First-principles data

At the PET-OMat-S (machine-learned potential) level, Sc₃Ni₂Al in No. 123 shows an average volume per atom of 17.1 Å³/atom. At the r2SCAN+D3(BJ) level, Nb₂Se in No. 129 ((001) in-plane biaxial strain of -1%) shows an average volume per atom of 18.5 Å³/atom. Experiment gives unstrained Nb2Se (C2/m) a volume of 18.51 Å³/atom (diffraction).